Simulation summary

formula, space group, system, method, result, observed
Cu₂Ga₂SSe₃, #5, "neutral S vacancy, 32-atom simulation cell", rSCAN, calculated largest eigenvalue gap in the neighborhood of the Fermi level 0.629 eV; calculated electronic gap between occupied and empty levels 0.629 eV, "undoped CuGaS0.5Se1.5 (alloy, I-42d): optical gap = 1.67 eV (absorption)"
BaHfS3, I4/mcm, "neutral Hf vacancy, 30-atom cell", GGA-PBEsol, calculated largest eigenvalue gap in the neighborhood of the Fermi level 1.045 eV; calculated electronic gap between occupied and empty levels 0.000 eV, -
Y₂O₂Te, #139, "neutral Te vacancy, 25-atom simulation cell", HSE06@PBE, calculated largest eigenvalue gap in the neighborhood of the Fermi level 2.199 eV, -
defect chalcopyrite HgGa₂Se₄, #82, -, HSE06+D3(BJ)-ATM, calculated largest eigenvalue gap in the neighborhood of the Fermi level 1.858 eV; calculated electronic gap between occupied and empty levels 1.858 eV, "band gap = 1.95 eV (300 K, unpolarized, optical absorption)"
BeZnO₂, #122, "Ag-for-Zn substitution, 1 in every 10 substituted", GGA-PBEsol, calculated largest eigenvalue gap in the neighborhood of the Fermi level 1.829 eV; calculated electronic gap between occupied and empty levels 0.192 eV, -
vacancy-ordered double perovskite Cs₂HfI₆, -, -, revPBE, calculated largest eigenvalue gap in the neighborhood of the Fermi level 2.219 eV; calculated electronic gap between occupied and empty levels 2.219 eV, -
WMoSe₄, #187, "neutral W on the Mo site, 24-atom simulation cell", optB86b-vdW, calculated largest eigenvalue gap in the neighborhood of the Fermi level 0.782 eV; calculated electronic gap between occupied and empty levels 0.782 eV, "Mo0.5W0.5Se2 (monolayer, P63/mmc): optical gap = 1.65 eV (monolayer, 12 K, photoluminescence)"
Ge₃SiO₈, #65, "In-for-Ge substitution (site 2 of 2), 1 in every 6 substituted", r2SCANh, calculated largest eigenvalue gap in the neighborhood of the Fermi level 3.257 eV; calculated electronic gap between occupied and empty levels 0.000 eV, -